## Cs2LiInCl4 (cesium lithium indium chloride) (P4mm), tellurium dopant on a chlorine site (Te_Cl) (next to 1 Li), 1 of 16 replaced
SCAN results
net spin moment of the cell: 1 μB
largest spin moment on one atom: 0.468 μB

## WMoS4 (Pmma)
r²SCAN results
calculated band gap: 0.87 eV
observed: WMoS4 (alloy, P63/mmc): band gap 1.4 eV (photoluminescence at ambient conditions)

## cadmium chloride (R-3m), sheet, number of layers: 3
LDA results
electron affinity: 4.76 eV

## vacancy-ordered double perovskite Rb2TeBr6 (Fm-3m), Cs substituting for Rb, 1 in 8
PBE+D3(BJ) results
remark: doubtful: it includes the strain energy of another functional's geometry
substitution energy: -0.22 eV